Calculated properties

Formula, Space group, Case, Theory, Remark, Result, expt.
tetragonal K2SnBrClI4, "I4mm, tetragonal", -, DFT-r2SCAN, -, ρ_calc 3.859 g/cc; mean distance to the closest neighbouring atom 2.977 Å; lattice parameter a 8.247 Å; cell length c 10.37 Å; mean K-site bond distance (CN = 12) 3.977 Å, -
orthorhombic MgSiV2O8, "Amm2, orthorhombic", -, HSE03, -, computed smallest direct gap 2.037 eV, -
rhombohedral ordered Ge0.9Si0.1, "R3m, rhombohedral", +2.25% shear strain between [1-100] and [0001], DFT (LDA), -, strain energy 1.588 meV/atom; tangential stress 1.026 GPa, -
calcite-type gallium borate, -, -, DFT-PBE, -, V/N 9.0 Å3/atom, "volume = 8.53 Å³/atom (100 K, diffraction)"
tetragonal Be-Co compound Be12Co, "I4/mmm, tetragonal", -0.5% biaxial strain in the (001) plane, DFT-r2SCAN, -, computed band gap 0.00 eV, -
hexagonal WPBr, "P-6m2, hexagonal", -, DFT (LDA), -, electronic DOS in a window of about ±0.2 eV centered on the Fermi energy 0.807 states/eV per atom, -
CaSc2Sn2, P4mm, -, DFT-PBEsol, -, V/N 34.0 Å3/atom, -
KLaTi2O6, Amm2, -, SevenNet-0+D3(BJ) (machine-learned potential), without LO-TO splitting, ω_max(Γ) 708 1/cm, -